{"compound": "InAlGa2S6", "space_group": "Cm", "system": "-1.5% uniaxial strain along [010]", "method": "HSE06@PBE", "theoretical direct gap E_g,dir [eV]": 2.631}
{"compound": "Ni4GeSi3", "space_group": "Pm", "system": "+2% biaxial strain in the (001) plane", "method": "DFT-r2SCAN", "density of electronic states g(E) within roughly 0.2 eV on either side of the Fermi level [states/eV per atom]": 0.257}
{"compound": "Ga4Sb3Bi", "space_group": "P-4m2, No. 115", "method": "DFT-PBE", "remark": "without LO-TO splitting", "maximum zone-center phonon frequency (no LO-TO splitting) [cm⁻¹]": 208}
{"compound": "Hf2SSeTe2", "space_group": "P3m1, No. 156", "method": "rev-vdW-DF2", "formation energy per atom [eV per atom]": -1.17}
{"compound": "W2MoSi6", "space_group": "C222, No. 21", "system": "-2.4% equibiaxial strain in (010)", "method": "PET-OMat-S (machine-learned potential)", "remark": "without LO-TO splitting", "maximum zone-center phonon frequency (no LO-TO splitting) [cm⁻¹]": 452}
{"compound": "WCrB8", "space_group": "C2/m", "system": "+1.2% biaxial strain in the (001) plane", "method": "DFT-PBE", "density of electronic states g(E) within roughly 0.2 eV on either side of the Fermi level [states/eV per atom]": 0.122, "strain-induced change in total energy [meV per atom]": 4.339, "average in-plane stress (σ_xx + σ_yy)/2 (tensile > 0) [GPa]": 7.217}
{"compound": "scandium orthotantalate", "space_group": "Pnc2, No. 30", "method": "DFT-PBEsol", "formation energy per atom [eV per atom]": -3.25}
{"compound": "D022 TaAl3", "space_group": "I4/mmm", "method": "DFT (LDA)", "atomic volume [Å^3/atom]": 15.1, "lab value": "volume = 15.75 Å³/atom (293 K, diffraction)"}
{"compound": "gallium monophosphide", "space_group": "P63/mmc, No. 194", "method": "WC", "density of electronic states g(E) within roughly 0.2 eV on either side of the Fermi level [states/eV per atom]": 0.365}
{"compound": "Al2O3", "space_group": "R-3", "method": "DFT (LDA)", "theoretical VBM–CBM gap [eV]": 5.82, "lab value": "Al2O3 (α (sapphire), R-3c): band gap = 8.8 eV"}
{"compound": "wurtzite InAs", "space_group": "P63mc", "method": "rSCAN", "remark": "doubtful: the gap is so narrow that the bands may be crossed or inverted", "theoretical VBM–CBM gap [eV]": 0.12, "lab value": "InAs (wurtzite, P63mc): band gap = 0.44 eV (nanostructure, 300 K, polarized photocurrent spectroscopy)"}
{"compound": "Sn3CdO4", "space_group": "P4mm, No. 99", "method": "rVV10", "formation energy per atom [eV per atom]": -1.26}
{"compound": "Al4TeSe2S", "system": "nanosheet, uniaxial strain ε_yy = +1%, y in-plane and ⊥ shortest lattice vector", "method": "DFT-PBEsol", "remark": "doubtful", "electron effective mass m* [m₀]": 0.47}
{"compound": "HfTi3N4", "space_group": "Cmmm", "system": "-1% biaxial strain in the (001) plane", "method": "GFN1-xTB (tight binding)", "atomic volume [Å^3/atom]": 9.2}
{"compound": "MgZnO2", "space_group": "P-4m2, No. 115", "system": "+0.5% equibiaxial strain in (001)", "method": "WC", "theoretical VBM–CBM gap [eV]": 1.87, "lab value": "MgZnO2 (alloy, P63mc): band gap = 4.5 eV (film)"}
{"compound": "MgZn3S4", "space_group": "Pm", "method": "DFT-PBEsol", "theoretical VBM–CBM gap [eV]": 2.29, "lab value": "Zn0.75Mg0.25S (alloy, P63mc): band gap = 3.95 eV (film, 300 K, optical transmission)"}
{"compound": "MnPdF4", "space_group": "Cmmm, No. 65", "system": "ferromagnetic (001) planes stacked antiferromagnetically", "method": "DFT-PBEsol", "density of electronic states g(E) within roughly 0.4 eV on either side of the Fermi level [states/eV per atom]": 0.688, "highest spin moment of any atom [μB]": 3.256, "energy difference ΔE with respect to the ferromagnetically initialised state [meV per Mn atom]": 318.9}
{"compound": "Ru5Ir", "space_group": "R32, No. 155", "system": "-3% axial strain in the [11-20] direction", "method": "DFT-PBEsol", "density of electronic states g(E) within roughly 0.2 eV on either side of the Fermi level [states/eV per atom]": 0.807, "strain-induced change in total energy [meV per atom]": 21.61, "uniaxial stress (+ tensile, − compressive) [GPa]": -17.64}
{"compound": "Ba2ScNbO6", "space_group": "Pmm2, No. 25", "method": "DFT-PBEsol", "lattice parameter a [Å]": 4.083, "b-axis lattice constant [Å]": 8.223, "lattice constant c [Å]": 4.128, "mass density [g/cc]": 6.093, "average distance from each atom to its closest neighbor [Å]": 2.141}
{"compound": "Mo3Al8", "space_group": "C2/m", "method": "DFT-r2SCAN", "lattice parameter a [Å]": 9.174, "b-axis lattice constant [Å]": 3.632, "lattice constant c [Å]": 10.03, "mass density [g/cc]": 5.099, "average distance from each atom to its closest neighbor [Å]": 2.619, "lattice parameter β (conventional cell) [deg]": 100.9, "lab value": "density = 5.049 g/cm³ (monoclinic, phase stable above 1403 K, X-ray)"}
{"compound": "BaSrHfTiO6", "space_group": "Pmmm, No. 47", "method": "DFT-PBE", "lattice parameter a [Å]": 4.109, "b-axis lattice constant [Å]": 5.764, "lattice constant c [Å]": 5.767, "mass density [g/cc]": 6.654, "average distance from each atom to its closest neighbor [Å]": 2.183, "shortest Ti–neighbor distance in the first coordination shell [Å]": 1.982}
{"compound": "AlCu", "space_group": "R-3m, No. 166", "method": "DFT-PBEsol", "lattice parameter a [Å]": 2.748, "lattice constant c [Å]": 12.21, "mass density [g/cc]": 5.645, "average distance from each atom to its closest neighbor [Å]": 2.581, "lab value": "AlCu (η, C2/m): density = 5.31 g/cm³"}
{"compound": "Ba2AlTaO6", "space_group": "P4/mmm", "system": "-2% biaxial strain in the (001) plane", "method": "RPBE", "remark": "doubtful", "electron effective mass m* [m₀]": 0.41}
{"compound": "BaPbTi2O6", "space_group": "P4/mmm, No. 123", "system": "+2% equibiaxial strain in (110)", "method": "GLLB-SC", "theoretical direct gap E_g,dir [eV]": 3.594}
{"compound": "InGaN2", "space_group": "P-4m2, No. 115", "system": "-3% equibiaxial strain in (001)", "method": "GW (G0W0@PBE)", "theoretical VBM–CBM gap [eV]": 0.71, "lab value": "In0.5Ga0.5N (alloy, wurtzite, P63mc): band gap = 1.75 eV (film, 295 K, optical absorption)"}
{"compound": "Li2HfMoO4", "space_group": "P-6m2, No. 187", "method": "DFT (LDA)", "remark": "doubtful: it includes the strain energy of another functional's geometry", "formation energy per atom [eV per atom]": -2.49}
{"compound": "Sn3GeSi2N8", "space_group": "Pm, No. 6", "system": "+0.75% equibiaxial strain in (001)", "method": "DFT-PBE", "lattice parameter a [Å]": 8.347, "b-axis lattice constant [Å]": 3.227, "lattice constant c [Å]": 8.334, "mass density [g/cc]": 5.035, "average distance from each atom to its closest neighbor [Å]": 1.847, "shortest Sn–neighbor distance in the first coordination shell [Å]": 1.999}
{"compound": "ZrTaTi2Si4", "space_group": "Pmm2, No. 25", "method": "DFT-PBEsol", "density of electronic states g(E) within roughly 0.2 eV on either side of the Fermi level [states/eV per atom]": 0.534}
{"compound": "HfZrN2", "space_group": "P4/mmm, No. 123", "method": "DFT-PBEsol", "mass density [g/cc]": 10.69, "average distance from each atom to its closest neighbor [Å]": 2.260, "lattice parameter a [Å]": 3.199, "lattice constant c [Å]": 4.520, "mean distance between the zirconium site and the 6 closest atoms [Å]": 2.261}
{"compound": "zinc-blende gallium mononitride", "space_group": "F-43m, No. 216", "system": "-1.2% equibiaxial strain in (001)", "method": "DFT-PBEsol", "min. optical phonon freq. at Γ (imag. as negative) [cm⁻¹]": 539.4, "⟨ε_∞⟩": 5.873, "lab value": "unstrained GaN (zinc blende, F-43m): electronic permittivity = 5.35 (single crystal, 300 K)"}
{"compound": "BaNCSCl", "space_group": "P21/m", "method": "DFT-PBEsol", "atomic volume [Å^3/atom]": 22.1, "lab value": "volume = 23.32 Å³/atom (diffraction)"}
{"compound": "In2GaAs3", "space_group": "Cm", "method": "LAK", "remark": "doubtful: it includes the strain energy of another functional's geometry", "formation energy per atom [eV per atom]": -0.43}